DFT results

formula	space group	system	functional	remark	result	experimental value
monoclinic Br$_{3}$ClGe$_{2}$Y$_{4}$	Cm	-	r2SCAN0	-	theoretical energy gap 1.2 eV	-
InVO4	Cmcm	-	r2SCAN	-	unit cell dimension a 5.745 Å; unit-cell edge length b 8.523 Å; length of lattice vector c 6.645 Å; mass density 4.691 g/cm3; mean nearest-neighbour (NN) spacing 1.776 Å	a = 5.765, b = 8.542, c = 6.592 Å (diffraction, on the paper's own axes); InVO4 (phase not stated): density = 4.61 g/cm³ (crystalline phase)
trigonal Al$_{2}$Ga$_{4}$N$_{3}$P$_{3}$	P3m1	-	PBEsol	-	atomic volume 15 A^3/atom	-
BI3	P63/m	-	vdW-DF-C09	without LO-TO splitting	highest phonon wavenumber at q = 0 (without LO–TO splitting) 670 1/cm	-
cubic CuIrSc$_{2}$	Fm$\bar{3}$m	-	SCAN+rVV10	-	average DOS within approximately ±0.2 eV of the Fermi level 0.536 states/eV per atom; average Fermi velocity 5.293 10⁵ m/s	-
tetragonal O$_{4}$SnZr	I$\bar{4}$m2	+1.6% biaxial strain in the (001) plane	r2SCAN	-	atomic volume 14 A^3/atom	-
cubic O$_{8}$SnZn$_{6}$	Fm$\bar{3}$m	-	PBEsol	-	atomic volume 11 A^3/atom	-
Cd3HgSe4	P-43m	-	B3LYP	-	theoretical minimum direct band gap 1.274 eV	-
tetragonal La$_{2}$OPt$_{2}$Y$_{2}$	I4/mmm	-	HSE06	doubtful: it includes the strain energy of another functional's geometry	E$_{form}$ -1.7 eV per atom	-
NbSn3Se8	P2/m	-	rVV10	-	bulk modulus 35 GPa	-
Ba3O2Te	P-3m1	-	MACE-MPA-0 (machine-learned potential)	without LO-TO splitting	highest phonon wavenumber at q = 0 (without LO–TO splitting) 320 1/cm	-
cubic AlO$_{4}$Ta	F$\bar{4}$3m	on the lattice of AlVO4	HSE06+BSE	-	binding energy E$_{b}$ of the lowest-energy direct exciton 1.617 eV; energy of the lowest optically active exciton 5.207 eV; n at 589 nm including e–h interaction 1.601	-
trigonal Bi$_{2}$Hf$_{3}$NbP$_{2}$	P3m1	-	PBEsol	-	average DOS within approximately ±0.2 eV of the Fermi level 0.342 states/eV per atom; G$_{H}$ 67.59 GPa; E$_{VRH}$ 171.9 GPa; elastic stiffness coefficient c$_{11}$ 187.0 GPa; elastic stiffness coefficient c$_{12}$ 84.96 GPa; elastic stiffness coefficient c$_{13}$ 98.54 GPa	-
MoNbAl2	P4/mmm	on the lattice of TiNbAl2	LDA	-	theoretical energy gap 0.0 eV	-
Zr2PtS3Se3	P3m1	-	PBEsol	doubtful: the gap is so narrow that the bands may be inverted	hole eff. mass (directional harmonic avg.) 0.901 m_0	-
tetragonal InPd$_{5}$Se	P4/mmm	-	LDA	-	average DOS within approximately ±0.2 eV of the Fermi level 0.507 states/eV per atom	-
V2Pd3	I4/mmm	-	HSE06	without LO-TO splitting	highest phonon wavenumber at q = 0 (without LO–TO splitting) 289 1/cm	-
orthorhombic ordered Si$_{0.5}$Ge$_{0.5}$Cl$_{2}$	Pmn2$_{1}$	+1% biaxial strain in the (100) plane	PBEsol+D3(BJ)	-	theoretical minimum direct band gap 1.926 eV	-
tetragonal BiCs$_{2}$PSr$_{2}$	P4mm	-1.5% biaxial strain in the (100) plane	PBEsol	-	minimum optical phonon frequency ω$_{min}$ at the Γ point (imaginary modes negative) 23.98 1/cm	-
trigonal Al$_{2}$AsGa$_{2}$N$_{3}$	P3m1	-	SevenNet-0 (machine-learned potential)	doubtful: it relaxed to a cell whose proportions differ from the given one's by over 8%	atomic volume 13 A^3/atom	-
orthorhombic ordered Na$_{1.75}$Li$_{0.25}$O	Imm2	-	PBEsol	-	highest Γ-point phonon frequency of the simulation cell 418.1 1/cm; enthalpy of mixing ΔH$_{mix}$ from the P42/mnm end members Li$_{2}$O and Na$_{2}$O 24.81 meV per atom	-
FrRb3TeSe	I212121	-	r2SCAN	-	theoretical energy gap 1.9 eV	-
trigonal Cd$_{2}$Hg$_{4}$STe$_{5}$	P3m1	+1.5% uniaxial strain along [1-100], other dimensions held	PBEsol	-	ΔE vs. the undeformed cell 1.382 meV per atom; longitudinal stress in uniaxial tension (+) or compression (−) 0.920 GPa	-
cubic Cs$_{4}$F$_{3}$I	Pm$\bar{3}$m	-	PET-OMAD-S (machine-learned potential)	doubtful: the cell and its end members may not have kept one structure	enthalpy of mixing ΔH$_{mix}$ from the Fm$\bar{3}$m end members CsF and CsI 246.2 meV per atom	-
LT-Mo$_{2}$O$_{8}$Zr	-	+2% uniaxial strain along [001], other dimensions held	r2SCAN	-	minimum optical phonon frequency ω$_{min}$ at the Γ point (imaginary modes negative) 38.07 1/cm; orientationally averaged electronic relative permittivity ε$_{r}$,∞ 3.412; static refractive index n(0) averaged over directions 1.847	-
monoclinic HMo$_{2}$	C2/m	-	HSE06	-	atomic volume 11 A^3/atom	-
monoclinic MgO$_{3}$Sn	P2$_{1}$/m	-1.6% uniaxial strain along [010]	r2SCAN	without LO-TO splitting	highest phonon wavenumber at q = 0 (without LO–TO splitting) 728 1/cm	-
trigonal In$_{4}$N$_{3}$P	P3m1	-	r2SCAN	-	atomic volume 18 A^3/atom	-
tetragonal AuCu$_{2}$In	I$\bar{4}$m2	-	HSE06	-	E$_{form}$ -0.1 eV per atom	-
orthorhombic Cd$_{2}$O$_{4}$Sn	Pbam	+2.4% shear strain between [001] and [010]	HSE06	-	theoretical minimum direct band gap 2.121 eV; ΔE vs. the undeformed cell 1.284 meV per atom; shearing stress 1.349 GPa	-
KNaPH	P3m1	-	PBEsol	-	θ$_{D}$ from the mean sound velocity 277.5 K	-
orthorhombic As$_{3}$Ga$_{5}$N$_{2}$	Imm2	-	PBEsol	without LO-TO splitting	highest phonon wavenumber at q = 0 (without LO–TO splitting) 606 1/cm	-